DFT results

Task: estimate the PET-OMat-S (machine-learned potential) result for AuIrHf4 (P4/mmm) (+1% axial strain in the [001] direction).
Answer: V/N 19.8 A^3/atom

Task: estimate the LDA result for wurtzite zinc telluride (P63mc) (-0.75% axial strain in the [11-20] direction).
Answer: computed direct band gap 1.347 eV
Measurements on ZnTe (P63mc) find a band gap of 2.3 eV (nanostructure, micro-photoluminescence of single nanowires at room temperature).

Task: estimate the PBEsol result for Ti2Ru (I4/mmm).
Answer: bulk modulus 178 GPa

Q: What does r2SCAN give for CrMo2VO6 (R3) (pressure: 2 GPa)?
A: The relative volume change is -0.735 %.

Q: What does PBEsol give for antiperovskite SnSc3C?
A: The DOS near EF (about ±0.4 eV) is 0.455 states/eV per atom, the G_VRH is 87.40 GPa, the E_VRH is 207.0 GPa, the elastic stiffness c11 is 241.9 GPa, the elastic stiffness c12 is 42.97 GPa and the elastic stiffness c44 is 80.17 GPa.

Task: estimate the PET-OMat-S (machine-learned potential) result for Pb5C4Ge (I-4m2) (biaxially strained by -0.5% in the (001) plane).
Answer: V/N 21.6 A^3/atom

Q: What does PBEsol give for AlCd2LiSe4 (I-4) (pressure: 8 GPa)?
A: The V/N is 22.1 A^3/atom.

Task: estimate the HSE06 result for Co2Sn3Pb (Fmm2).
Answer: DOS near EF (about ±0.2 eV) 0.336 states/eV per atom

Q: What does r2SCAN+D3(BJ) give for beta-tellurium trioxide (biaxially strained by -4.5% in the (11-20) plane) (remark: without LO-TO splitting)?
A: The maximum zone-center phonon frequency (no LO-TO splitting) is 907 cm⁻¹.

Q: What does TPSS give for MgRb2C2O6 (R-3m)?
A: The V/N is 13.8 A^3/atom.

Task: estimate the rVV10 result for InSiTe3 (P-31m) (biaxially strained by +0.8% in the (0001) plane) (remark: doubtful: the gap is so narrow that the bands may be crossed or inverted).
Answer: computed direct band gap 0.497 eV

Q: What does DD-r2SCANH give for ScCsS2 (P63/mmc) (pressure: 6 GPa)?
A: The computed band gap Eg is 2.95 eV.

Q: What does optB88-vdW give for TaNbSi2C4 (P3m1)?
A: The V/N is 12.4 A^3/atom.

Q: What does PET-OMat-S (machine-learned potential) give for ZnHgMg2S4 (P3m1)?
A: The lowest zone-centre optic mode frequency (negative when imaginary) is 31.92 cm⁻¹, the average lattice thermal conductivity at 300 K is 3.583 W/m-K, the κL (⊥ c, 300 K) is 4.550 W/m-K, the c-axis lattice thermal conductivity at 300 K is 1.649 W/m-K and the isotopically pure lattice thermal conductivity κ_pure at 300 K, averaged over x, y and z is 3.663 W/m-K.

Q: What does r2SCAN give for MnCo (Pm-3m)?
A: The ρ_calc is 8.248 g/cc, the mean NN distance is 2.460 Å, the length of lattice vector a is 2.841 Å and the avg. NN distance at the Co site (8 neighbors) is 2.460 Å.

Q: What does r2SCAN give for InCd2KTe4 (I-42m)?
A: The E_form is -0.63 eV per atom.

Task: estimate the LDA result for fluorite-type nickel disilicide (biaxially strained by +1.2% in the (111) plane).
Answer: lowest zone-centre optic mode frequency (negative when imaginary) 298.2 cm⁻¹

Task: estimate the PET-OMat-S (machine-learned potential) result for Sr4SeS3 (Pm-3m).
Answer: G_VRH 30.65 GPa, E_VRH 74.69 GPa, highest phonon frequency at q = 0 for the cell used in the calculation 191.5 cm⁻¹, energy relative to the composition-weighted average of SrS and SrSe in their Fm-3m forms 11.03 meV per atom, ν_VRH 0.219 and longitudinal sound speed in the polycrystalline material 4.736 km s⁻¹

Q: What does HSE06 give for Rb2ZrCl2Br4 (C2/m)?
A: The computed direct band gap is 4.060 eV.

Q: What does LDA give for Au5Cr (P4/mmm) (remark: not the ground state)?
A: The DOS near EF (about ±0.2 eV) is 0.609 states/eV per atom, the spin polarization near the Fermi level is 37.22 % and the maximum atom-resolved spin moment is 3.430 μ_B.

Task: estimate the PBEsol result for KAu (Fm-3m).
Answer: V/N 35.6 A^3/atom

Q: What does PET-OMat-S (machine-learned potential) give for InAl7Cu2Ag2 (Fmm2)?
A: The G_VRH is 30.70 GPa, the E_VRH is 81.53 GPa, the highest phonon frequency at q = 0 for the cell used in the calculation is 296.4 cm⁻¹, the energy relative to the composition-weighted average of AgCuIn4 and AgCuAl4 in their P4/mmm forms is 25.53 meV per atom, the ν_VRH is 0.328 and the longitudinal sound speed in the polycrystalline material is 4.925 km s⁻¹.

Q: What does PBEsol give for Al2CuAsS2 (I-4m2)?
A: The lowest zone-centre optic mode frequency (negative when imaginary) is 75.34 cm⁻¹.

Q: What does r2SCANh+SOC give for TiAs2S6 (R3) (biaxially strained by +0.75% in the (0001) plane)?
A: The computed direct band gap is 2.252 eV.

Task: estimate the SevenNet-l3i5+D3(BJ) (machine-learned potential) result for stannite-type SnHgCu2Se4 (+1.5% axial strain in the [110] direction).
Answer: V/N 24.6 A^3/atom
In the lab, unstrained SnHgCu2Se4 (I-42m) shows a volume of 24.25 Å³/atom (diffraction).

Task: estimate the MACE-MPA-0 (machine-learned potential) result for Ni2Ge2STe3 (R3m) (remark: doubtful: it relaxed to a cell whose proportions differ from the given one's by over 8%; without LO-TO splitting).
Answer: maximum zone-center phonon frequency (no LO-TO splitting) 210 cm⁻¹

Q: What does optB88-vdW give for CuHfSi2 (P4/nmm)?
A: The DOS near EF (about ±0.2 eV) is 0.399 states/eV per atom.

Q: What does PBEsol give for Ga2CdGeAs4 (I-42m)?
A: The E_form is -0.18 eV per atom.

Q: What does HSE06 give for TaNiSi (F-43m)?
A: The elastic stiffness c44 is 87.79 GPa, the ν_VRH is 0.321, the longitudinal sound speed in the polycrystalline material is 5.620 km s⁻¹, the speed of sound (shear waves, polycrystal) is 2.885 km s⁻¹ and the θD from the mean sound velocity is 391.9 K.

Task: estimate the PET-OMat-S (machine-learned potential) result for Mn2OsSi (Pmmm).
Answer: G_VRH 134.6 GPa, E_VRH 321.6 GPa, ν_VRH 0.194, longitudinal sound speed in the polycrystalline material 5.670 km s⁻¹, speed of sound (shear waves, polycrystal) 3.493 km s⁻¹ and θD from the mean sound velocity 496.4 K

Task: estimate the r2SCAN+SOC result for AlAu2Ti (P63/mmc).
Answer: V/N 17.1 A^3/atom

Q: What does PET-OMAD-S (machine-learned potential) give for Be3ZnS2Se2 (R3m)?
A: The G_VRH is 47.04 GPa, the E_VRH is 117.6 GPa, the elastic stiffness c11 is 142.5 GPa, the elastic stiffness c12 is 45.80 GPa, the elastic stiffness c13 is 39.09 GPa and the elastic stiffness c33 is 174.8 GPa.